Task: estimate the GGA-PBE result for Cd$_2$ZnTe$_3$ (No. 119) (under biaxial strain of -2% in the (001) plane).
Answer: lattice constant a 4.466 Å, lattice constant c 19.88 Å, density 5.638 g/cm³, mean distance to the nearest neighbour 2.756 Å, shortest distance from Zn to its first shell of neighbours 2.685 Å and longest distance from Zn to its first shell of neighbours 2.685 Å

Q: What does GGA-PBEsol give for La$_2$NiO$_4$ (No. 69)?
A: The lattice constant a is 5.408 Å, the lattice constant b is 5.412 Å, the lattice constant c is 12.41 Å, the density is 7.322 g/cm³, the mean distance to the nearest neighbour is 2.111 Å and the shortest distance from Ni to its first shell of neighbours is 1.913 Å.
When it is measured, the density is 7.02 g/cm³ (powder, 298 K, from literature cell parameters, X-ray density).

Q: What does GGA-PBEsol give for orthorhombic niobium oxyphosphate (-2% strain applied along the [100] axis)?
A: The lattice constant a is 11.11 Å, the lattice constant b is 5.398 Å, the lattice constant c is 6.789 Å, the density is 3.325 g/cm³, the mean distance to the nearest neighbour is 1.633 Å and the shortest distance from P to its first shell of neighbours is 1.525 Å.
Measurements on NbPO5 (Pnma) find a = 11.304, b = 5.316, c = 6.64 Å (diffraction, on the paper's own axes).

Task: estimate the GGA-PBE result for HfMoN$_2$ (No. 164).
Answer: lattice constant a 2.962 Å, lattice constant c 5.795 Å, density 11.41 g/cm³, mean distance to the nearest neighbour 2.231 Å, shortest distance from Hf to its first shell of neighbours 2.262 Å and longest distance from Hf to its first shell of neighbours 2.262 Å

Q: What does GGA-PBEsol give for BaSrTi$_2$O$_6$ (BST50) (No. 107)?
A: The lattice constant a is 5.564 Å, the lattice constant c is 7.961 Å, the density is 5.614 g/cm³, the mean distance to the nearest neighbour is 2.082 Å, the shortest distance from Ti to its first shell of neighbours is 1.866 Å and the longest distance from Ti to its first shell of neighbours is 2.115 Å.

Task: estimate the GGA-PBE result for WMo$_3$ (No. 166) (-1.2% strain applied along the [1$\bar{1}$00] axis).
Answer: lattice constant a 8.886 Å, lattice constant c 2.759 Å, density 12.37 g/cm³, mean distance to the nearest neighbour 2.715 Å, shortest distance from W to its first shell of neighbours 2.715 Å and longest distance from W to its first shell of neighbours 2.759 Å

Q: What does rVV10 give for Sc2Ge2Te5 (P-3m1)?
A: The lattice constant a is 4.235 Å, the lattice constant c is 17.25 Å, the density is 5.413 g/cm³ and the mean distance to the nearest neighbour is 2.957 Å.

Task: estimate the GGA-PBE result for Sn$_2$Si$_3$C$_2$Ge$_3$ (No. 160).
Answer: lattice constant a 3.790 Å, lattice constant c 47.28 Å, density 4.773 g/cm³ and mean distance to the nearest neighbour 2.185 Å

Task: estimate the GGA-PBEsol result for ScBiO$_2$Te (No. 107) (under biaxial strain of -3% in the (110) plane).
Answer: lattice constant a 3.792 Å, lattice constant c 11.89 Å, density 8.043 g/cm³, mean distance to the nearest neighbour 2.359 Å, shortest distance from Bi to its first shell of neighbours 2.299 Å and longest distance from Bi to its first shell of neighbours 2.299 Å

Task: estimate the GGA-PBEsol result for a freestanding sheet of HfZrSn$_2$Se$_8$.
Answer: lattice constant a 7.475 Å, lattice constant b 13.26 Å, mean distance to the nearest neighbour 2.675 Å, height between the outermost atoms 3.175 Å, shortest distance from Se to its first shell of neighbours 2.658 Å and longest distance from Se to its first shell of neighbours 2.768 Å

Task: estimate the GGA-PBE result for InGa$_3$O$_6$ (No. 8) (under biaxial strain of -2% in the (010) plane).
Answer: lattice constant a 12.54 Å, lattice constant b 3.215 Å, lattice constant c 5.883 Å, density 6.032 g/cm³, mean distance to the nearest neighbour 1.894 Å and shortest distance from Ga to its first shell of neighbours 1.830 Å

Task: estimate the GGA-PBEsol result for Ti$_2$AuCuSi$_4$ (No. 115).
Answer: lattice constant a 3.620 Å, lattice constant c 8.654 Å, density 6.860 g/cm³, mean distance to the nearest neighbour 2.570 Å, shortest distance from Cu to its first shell of neighbours 2.546 Å and longest distance from Cu to its first shell of neighbours 2.560 Å

Task: estimate the GGA-PBEsol result for Mn$_2$RuPt (No. 123) (at p = 2 GPa).
Answer: lattice constant a 3.030 Å, lattice constant c 5.883 Å, density 12.48 g/cm³, mean distance to the nearest neighbour 2.584 Å and mean distance from the Mn site to its 14 nearest neighbours 2.771 Å

Task: estimate the GGA-PBE result for Ta$_4$Ni$_4$Si$_7$ (No. 139).
Answer: lattice constant a 12.62 Å and lattice constant c 4.986 Å

Q: What does GGA-PBE give for Cd$_8$SSe$_4$Te$_3$ (No. 156) (under biaxial strain of -1% in the (0001) plane)?
A: The lattice constant a is 4.428 Å, the lattice constant c is 29.49 Å, the density is 5.405 g/cm³, the mean distance to the nearest neighbour is 2.700 Å, the shortest distance from Cd to its first shell of neighbours is 2.565 Å and the longest distance from Cd to its first shell of neighbours is 2.866 Å.

Task: estimate the GGA-PBE result for In$_7$GaP$_4$As$_4$ (No. 25).
Answer: lattice constant a 8.499 Å, lattice constant b 8.516 Å, lattice constant c 6.020 Å, density 4.944 g/cm³ and mean distance to the nearest neighbour 2.559 Å

Task: estimate the GGA-PBE result for LaBiAl$_2$O$_6$ (No. 155) (under biaxial strain of -4.5% in the (0001) plane).
Answer: lattice constant a 5.179 Å, lattice constant c 13.49 Å, density 7.914 g/cm³, mean distance to the nearest neighbour 1.983 Å, shortest distance from O to its first shell of neighbours 1.877 Å and longest distance from O to its first shell of neighbours 1.884 Å

Q: What does GGA-PBE give for cristobalite-type BPO4 (I-4) (-1% biaxial strain in the (001) plane)?
A: The lattice constant a is 4.395 Å, the lattice constant c is 6.748 Å, the density is 2.695 g/cm³, the mean distance to the nearest neighbour is 1.484 Å, the shortest distance from O to its first shell of neighbours is 1.473 Å and the longest distance from O to its first shell of neighbours is 1.542 Å.
In the lab, BPO4 (tetragonal, I-4) shows a density of 2.804 g/cm³ (X-ray density, grown by chemical transport). In the lab, unstrained BPO4 (tetragonal, ordered low-cristobalite superstructure, I-4) shows a = 4.338, c = 6.651 Å (293 K, powder X-ray diffraction with LaB6 standard).

Q: What does GGA-PBEsol give for PtAgCuAl (No. 47)?
A: The lattice constant a is 3.602 Å, the lattice constant b is 3.849 Å, the lattice constant c is 4.092 Å, the density is 11.52 g/cm³, the mean distance to the nearest neighbour is 2.636 Å and the shortest distance from Cu to its first shell of neighbours is 2.636 Å.

Task: estimate the GGA-PBEsol result for Y$_3$ScIn$_4$Al$_4$N$_{12}$ (No. 156).
Answer: lattice constant a 6.414 Å, lattice constant c 7.741 Å, density 6.304 g/cm³ and mean distance to the nearest neighbour 2.202 Å

Q: What does GGA-PBE give for GaB$_2$As$_3$ (No. 44) (under biaxial strain of +0.5% in the (001) plane)?
A: The lattice constant a is 3.607 Å, the lattice constant b is 10.89 Å, the lattice constant c is 5.158 Å, the density is 5.183 g/cm³, the mean distance to the nearest neighbour is 2.157 Å and the shortest distance from B to its first shell of neighbours is 2.107 Å.

Q: What does PBE+U give for Ag$_2$MnOF$_4$ (No. 63)?
A: The lattice constant a is 4.306 Å, the lattice constant b is 11.27 Å and the lattice constant c is 10.73 Å.

Q: What does r²SCAN give for AuAg$_2$CuIn$_{12}$ (No. 25)?
A: The lattice constant a is 4.682 Å, the lattice constant b is 5.974 Å, the lattice constant c is 14.00 Å, the density is 7.863 g/cm³, the mean distance to the nearest neighbour is 2.788 Å and the shortest distance from Au to its first shell of neighbours is 2.785 Å.

Task: estimate the GGA-PBE result for Ti6NbN7 (R-3m) (at 3 GPa).
Answer: lattice constant a 3.005 Å, lattice constant c 51.86 Å, density 5.875 g/cm³, mean distance to the nearest neighbour 2.121 Å, shortest distance from N to its first shell of neighbours 2.104 Å and longest distance from N to its first shell of neighbours 2.201 Å